Calculated properties

Q: What does PBEsol+DMFT give for Li substituting for Pd (site 2 of 4) in YMn2Pd9 (space group P4/mmm) (1 in 18) (remark: not the ground state)?
A: The highest long-lived on-site d-electron moment in the paramagnetic (PM) phase is 4.055 μ_B and the maximum instantaneous local moment of a d shell is 4.139 μ_B.

Task: estimate the r2SCAN meta-GGA result for the (11-20) BaRh2Zn surface (space group R-3m, No. 166) (11.1 Å film).
Answer: DOS near EF (about ±0.2 eV) 0.848 states/eV per atom

Task: estimate the r2SCAN+rVV10 result for the (100) MgRh2Ni surface (space group I-4m2, No. 119) (3.7 Å film).
Answer: surface energy 2.0 J/m²

Q: What does r2SCAN meta-GGA give for Va_Y⁰ in YAgS2 (space group P-421m, No. 113) (32-atom cell)?
A: The mean radial shift ⟨Δr⟩ of the defect's first neighbours (negative if inward) is 0.090 Å and the max. displacement of host atoms is 0.239 Å.

Q: What does HISS give for I_Cl in Tl3ClBr2 (space group C2/m, No. 12) (1 in 5)?
A: The theoretical maximum gap around the Fermi energy is 3.099 eV and the theoretical electronic gap between occupied and empty levels is 3.099 eV.

Task: estimate the r2SCAN+rVV10 result for Ag substituting for Au in LaAuBi (space group P63/mmc) (1 in 12).
Answer: substitution energy E_sub 0.4 eV

Task: estimate the optPBE-vdW result for Hg_Al (next to 7 Al and 5 W) in W2MoAl8 (space group C2/m, No. 12) (1 in 24) (remark: doubtful: the average over energy may be far from the value at the Fermi level itself, and can even change the other way).
Answer: DOS near EF (about ±0.4 eV) 0.234 states/eV per atom

Q: What does r2SCAN meta-GGA give for AuCu2InSn4 (space group P-3m1)?
A: The DOS near EF (about ±0.2 eV) is 0.413 states/eV per atom.

Q: What does mBEEF give for CaAu2Zn2Ga2 (space group R-3m, No. 166) (remark: doubtful: it includes the strain energy of another functional's geometry)?
A: The formation energy per atom is -0.5 eV/atom.

Task: estimate the r2SCAN meta-GGA result for a neutral O vacancy (site 1 of 3) in NaMnSi2O6 (space group C2/c) (40-atom cell).
Answer: total magnetization of the cell 16 μ_B and highest spin magnetic moment among all atomic sites 3.878 μ_B

Task: estimate the r2SCAN+D3(BJ)-ATM result for a neutral H interstitial in Sc3Pd2Ge4 (space group C2/m) (27-atom cell).
Answer: DOS near EF (about ±0.4 eV) 0.332 states/eV per atom

Task: estimate the DFT (PBEsol) result for the (110) surface of V2AuS4 (space group Imm2) (9.2 Å film).
Answer: DOS near EF (about ±0.2 eV) 0.513 states/eV per atom

Q: What does HSE06 hybrid DFT give for the (010) surface of Sc2HfNiCu2Al3 (space group Amm2) (6.0 Å film)?
A: The work function Φ is 3.5 eV.

Q: What does HSEsol+SOC give for a two-dimensional crystal of Hf3TiS8 (space group R-3m, No. 166) (3 layers)?
A: The theoretical energy band gap is 1.3 eV.

Q: What does DFT (PBEsol) give for the (100) GdFe2B2 surface (space group I4/mmm, No. 139) (7.2 Å film)?
A: The ⟨dNN⟩ is 2.067 Å, the vertical distance between the film's topmost and bottommost nuclei is 5.201 Å and the shortest interatomic distance d_min is 1.774 Å.

Task: estimate the HSE06@PBE result for InGaN2 (space group R3m, No. 160).
Answer: theoretical maximum gap around the Fermi energy 1.160 eV and theoretical electronic gap between occupied and empty levels 1.160 eV
When In0.5Ga0.5N (alloy, wurtzite, P63mc) is measured, the band gap is 1.75 eV (film, 295 K, optical absorption).

Q: What does r2SCAN+SOC give for the (110) chalcopyrite BeGeN2 surface (4.4 Å film)?
A: The conduction band minimum below the vacuum level is 4.4 eV.

Task: estimate the HSE06 hybrid DFT result for the (010) surface of sigma-Ni2P2O7 (space group P21/c) (4.9 Å film) (remark: not the ground state).
Answer: surface energy 0.6 J/m²

Q: What does HISS give for the (010) surface of URuB4 (space group Cmmm) (9.3 Å film)?
A: The theoretical energy band gap is 0.0 eV.

Task: estimate the SevenNet-0 (machine-learned potential) result for MgCd3B8 (space group P6/mmm).
Answer: formation energy per atom 0.3 eV/atom

Task: estimate the DFT (PBEsol) result for the (110) surface of La2ZnIn (space group P4/mmm) (5.3 Å film) (remark: doubtful: the cells may differ in a second way, such as a distortion that only some of them made, so their differences needn't come from the stated change).
Answer: work function Φ 3.0 eV

Q: What does PET-OMat-S (machine-learned potential) give for MgCd3Zn2S6 (space group Cm, No. 8)?
A: The polycrystalline shear modulus in the Voigt-Reuss-Hill approximation is 21.38 GPa, the Hill Young's modulus EH is 57.01 GPa, the Poisson's ratio νH in the Hill approximation is 0.333, the polycrystalline P-wave velocity is 4.611 km s⁻¹, the vt (polycrystal) is 2.306 km s⁻¹ and the Debye temperature from elastic constants is 268.6 K.

Task: estimate the HSE06 hybrid DFT result for a film, in (10-10) orientation, of Sr2Zn6Ga3 (about 13 Å thick (on the ordered crystal's own axes), with Al for the outermost Ga).
Answer: theoretical energy band gap 0.0 eV

Task: estimate the PBEsol+SOC result for the (110) L21 TiCo2Si surface (4.0 Å film).
Answer: theoretical energy band gap 0.0 eV

Task: estimate the DFT (PBEsol) result for Va_Ga⁰ (site 2 of 2) in In5Ga3Te8 (space group I4/mmm, No. 139) (32-atom cell, from the pure elements).
Answer: formation enthalpy 0.3 eV

Task: estimate the DFT (PBEsol) result for I substituting for S (next to 4 Cu) in NaCu4S4 (space group P-3m1) (6.25% I).
Answer: DOS near EF (about ±0.4 eV) 0.254 states/eV per atom

Task: estimate the optB86b-vdW result for Pt2Sn3 (space group R-3c, No. 167).
Answer: DOS near EF (about ±0.4 eV) 0.434 states/eV per atom

Task: estimate the r2SCAN+D3(BJ)-ATM result for a neutral H vacancy (site 1 of 3) in LiH3NI (space group P21) (24-atom cell, from the pure elements).
Answer: formation enthalpy 2.6 eV

Q: What does PBEsol+D3 give for the (110) full-Heusler Ba2AuSb surface (14.3 Å film)?
A: The theoretical energy band gap is 0.5 eV.

Q: What does DFT (PBEsol) give for a film, in (10-10) orientation, of MgZrAl (about 14 Å thick (on the ordered crystal's own axes))?
A: The unit cell dimension a is 3.284 Å, the lattice parameter b is 7.855 Å, the ⟨dNN⟩ is 2.838 Å and the thickness between the outermost atoms is 11.79 Å.

Task: estimate the optB86b-vdW result for AgPd5InSb (space group I4mm, No. 107) (remark: doubtful: it includes the strain energy of another functional's geometry).
Answer: ΔE_mix vs. I4/mmm Ag6InSb and I4/mmm Pd6InSb -47.79 meV/atom

Q: What does r2SCAN meta-GGA give for Y6Cu4AgAu (space group I4/mmm) (remark: doubtful)?
A: The polycrystalline shear modulus in the Voigt-Reuss-Hill approximation is 33.00 GPa, the Poisson's ratio νH in the Hill approximation is 0.313, the polycrystalline P-wave velocity is 4.170 km s⁻¹, the vt (polycrystal) is 2.174 km s⁻¹ and the Debye temperature from elastic constants is 259.8 K.